PET-OMat-S (machine-learned potential) gives Si3Ge2Sn (P3m1) (+3.6% biaxial strain in the (0001) plane, other dimensions held) (remark: without LO-TO splitting) a highest-frequency Γ mode without LO–TO splitting of 387 cm⁻¹.

revPBE+D3(BJ) gives AgAlSSe (R3m) (remark: without LO-TO splitting) a highest-frequency Γ mode without LO–TO splitting of 546 cm⁻¹.

DFT (PBE) gives NaLiTa2Se6 (R3) (remark: without LO-TO splitting) a highest-frequency Γ mode without LO–TO splitting of 265 cm⁻¹.

EAM (force field) gives PtAgCu<sub>2</sub> (P4/mmm) (remark: doubtful: it relaxed to a cell whose proportions differ from the given one's by over 8%; without LO-TO splitting) a highest-frequency Γ mode without LO–TO splitting of 241 cm⁻¹.

PET-OMat-S+D3(BJ) (machine-learned potential) gives a two-dimensional (2D) nanosheet of SnHfSSe<sub>3</sub> (remark: without LO-TO splitting) a highest-frequency Γ mode without LO–TO splitting of 301 cm⁻¹.

DFT (PBEsol) predicts that L10 NiFe (P4/mmm) (under an applied pressure of 15 GPa) (remark: without LO-TO splitting) has a highest-frequency Γ mode without LO–TO splitting of 336 cm⁻¹.

GFN1-xTB (tight binding) gives SnW2MoS8 (P3m1) (remark: doubtful: it relaxed to a cell whose proportions differ from the given one's by over 8%; without LO-TO splitting) a highest-frequency Γ mode without LO–TO splitting of 437 cm⁻¹.

EAM (force field) predicts that Ti<sub>2</sub>CoAl (P4/mmm) (remark: doubtful: it relaxed to a cell whose proportions differ from the given one's by over 8%; without LO-TO splitting) has a highest-frequency Γ mode without LO–TO splitting of 327 cm⁻¹.

DFT-LDA predicts that CuAu-I ordered GaInAs2 (P-4m2) (remark: without LO-TO splitting) has a highest-frequency Γ mode without LO–TO splitting of 245 cm⁻¹.

vdW-DF predicts that a sheet of IrO2 (+0.5% biaxial strain in its plane) (remark: without LO-TO splitting) has a highest-frequency Γ mode without LO–TO splitting of 498 cm⁻¹.

DFT (PBEsol) predicts that Ga<sub>3</sub>AlAs<sub>4</sub> (P-4m2) (under biaxial strain of +1% in the (001) plane) (remark: without LO-TO splitting) has a highest-frequency Γ mode without LO–TO splitting of 369 cm⁻¹.

DFT (PBE) gives Ga4C (R-3m) (remark: without LO-TO splitting) a highest-frequency Γ mode without LO–TO splitting of 353 cm⁻¹.

MACE-MPA-0 (machine-learned potential) gives CuFeC2O6 (R-3) (remark: without LO-TO splitting) a highest-frequency Γ mode without LO–TO splitting of 1315 cm⁻¹.

Experimentally, unstrained TiO2 (anatase, I41/amd) has a highest zone-centre phonon of 639 cm⁻¹ (powder, Raman). rev-vdW-DF2 predicts that anatase (TiO<sub>2</sub>) (under uniaxial strain of +2.4% in the [001] direction, other dimensions fixed) (remark: doubtful: the differences between the cells may be largely numerical noise or rounding; without LO-TO splitting) has a highest-frequency Γ mode without LO–TO splitting of 602 cm⁻¹.

Measurements on ZnS (F-43m) find a highest zone-centre phonon of 277.5 cm⁻¹ (16 K, Raman scattering). PBEsol+U gives zinc-blende ZnS (F-43m) (remark: without LO-TO splitting) a highest-frequency Γ mode without LO–TO splitting of 282 cm⁻¹.

DFT (PBE) gives ScCu2 (I4/mmm) (remark: without LO-TO splitting) a highest-frequency Γ mode without LO–TO splitting of 252 cm⁻¹.

Experimentally, unstrained SiO2 (P3221) has a highest zone-centre phonon of 1157 cm⁻¹ (1.5 K, infrared reflectivity fit). DFT-LDA predicts that SiO2 (P3121) (+2.4% biaxial strain in the (0001) plane) (remark: without LO-TO splitting) has a highest-frequency Γ mode without LO–TO splitting of 1151 cm⁻¹.

PET-OMAD-S+D3(BJ) (machine-learned potential) gives Li<sub>2</sub>NaAs (Fm-3m) (remark: without LO-TO splitting) a highest-frequency Γ mode without LO–TO splitting of 358 cm⁻¹.

MACE-MPA-0 (machine-learned potential) gives KCaHfNbO<sub>6</sub> (F-43m) (remark: without LO-TO splitting) a highest-frequency Γ mode without LO–TO splitting of 860 cm⁻¹.

SevenNet-0 (machine-learned potential) predicts that Ti<sub>2</sub>MnOs (Fm-3m) (under an applied pressure of 6 GPa) (remark: without LO-TO splitting) has a highest-frequency Γ mode without LO–TO splitting of 260 cm⁻¹.

GFN1-xTB (tight binding) gives SnSiGe<sub>2</sub> (I-42d) (under biaxial strain of -1% in the (001) plane) (remark: without LO-TO splitting) a highest-frequency Γ mode without LO–TO splitting of 364 cm⁻¹.

DFT (PBE) predicts that ScAlGaN<sub>3</sub> (C2/c) (remark: without LO-TO splitting) has a highest-frequency Γ mode without LO–TO splitting of 680 cm⁻¹.

PET-OMat-S (machine-learned potential) predicts that AgPd2Au (Cmmm) (remark: without LO-TO splitting) has a highest-frequency Γ mode without LO–TO splitting of 183 cm⁻¹.

PET-MAD-S 1.6 (machine-learned potential) gives CdZn<sub>3</sub>F<sub>8</sub> (C2/m) (remark: without LO-TO splitting) a highest-frequency Γ mode without LO–TO splitting of 510 cm⁻¹.

Experimentally, Si3N4 (P63/m) has a highest zone-centre phonon of 1047 cm⁻¹ (Raman). DFT-LDA gives willemite-II Si3N4 (I-43d) (remark: without LO-TO splitting) a highest-frequency Γ mode without LO–TO splitting of 933 cm⁻¹.

MACE-MPA-0 (machine-learned potential) predicts that YVZr<sub>2</sub> (P3m1) (remark: without LO-TO splitting) has a highest-frequency Γ mode without LO–TO splitting of 167 cm⁻¹.

DFT (r2SCAN) gives SrCuN (P6<sub>3</sub>/mmc) (remark: without LO-TO splitting) a highest-frequency Γ mode without LO–TO splitting of 287 cm⁻¹.

DFT (r2SCAN) predicts that Zn<sub>3</sub>S<sub>2</sub>Te (I-4m2) (under biaxial strain of -4.5% in the (001) plane) (remark: without LO-TO splitting) has a highest-frequency Γ mode without LO–TO splitting of 330 cm⁻¹.

PET-OMat-S (machine-learned potential) gives MgSiAs<sub>2</sub> (P3m1) (remark: without LO-TO splitting) a highest-frequency Γ mode without LO–TO splitting of 403 cm⁻¹.

PET-OMAD-S (machine-learned potential) gives CsYAl<sub>8</sub> (C2/m) (remark: without LO-TO splitting) a highest-frequency Γ mode without LO–TO splitting of 367 cm⁻¹.

SevenNet-l3i5 (machine-learned potential) gives Lu<sub>2</sub>ScAlO<sub>6</sub> (R-3) (remark: without LO-TO splitting) a highest-frequency Γ mode without LO–TO splitting of 670 cm⁻¹.

MACE-MPA-0 (machine-learned potential) gives Zn2STe (R3m) (remark: without LO-TO splitting) a highest-frequency Γ mode without LO–TO splitting of 260 cm⁻¹.